1. Bi2Ni (P31m): MACE-MPA-0 (machine-learned potential) E_form -0.03 eV atom⁻¹
2. NbYC2 (R-3m): DFT-LDA electronic DOS g(EF) 0.173 states/eV per atom, mean Fermi velocity ⟨vF⟩ 5.228 10⁵ m/s
3. ordered MnS0.5Se0.5 (R-3m), ε_biax = +1.5% in the (0001) plane: r²SCAN highest spin magnetic moment among all atomic sites 4.362 μ_B, E_strain 3.532 meV/atom, average in-plane stress (tensile positive) 2.145 GPa
4. RhCa2O4 (Cmce): optB88-vdW net magnetic moment μ 0.11 μB/atom
5. TaSbO5 (P2/m), ε_biax = -2.4% in the (001) plane: PET-MAD-S 1.6 (machine-learned potential) atomic volume 11.8 Å3/atom
6. TaBa2ScO6 (Pmmm), in the unit cell of ScPb2TaO6: DFT-LDA me* 0.53 m₀
7. TaZr (R-3m): DFT-LDA (remark: without LO-TO splitting) top zone-centre optical mode 200 1/cm
8. NiPd5Te6 (P-3m1), -2.25% uniaxial deformation along [0001], cell otherwise fixed: MS2 calculated band gap 0.00 eV
9. tetragonal PbTiO3 (P4mm): TPSS E − E(Pm-3m) -7.95 meV/atom
10. ordered Hf0.5Zr0.5O2 (Cmmm): DFT-LDA calculated direct gap Eg,dir 3.510 eV
11. GaB4P5 (Cm): GGA-PBE calculated direct gap Eg,dir 0.624 eV
12. NiAs-type TiTe: GGA-PBE atomic volume 21.2 Å3/atom [experiment: volume 20.34 Å³/atom (diffraction)]
13. RuMoN2 (Cmc21): GGA-PBE atomic volume 10.1 Å3/atom
14. AgAlSTe (Pmm2): GGA-PBEsol frequency of the lowest Γ-point optical mode (negative values denote imaginary frequencies) -97.67 1/cm
15. Al3YB2N6 (Cm): GGA-PBEsol E_form -0.92 eV atom⁻¹
16. Ni2GeSi (Pmm2), +1.6% uniaxial strain along [001]: GGA-PBEsol atomic volume 12.1 Å3/atom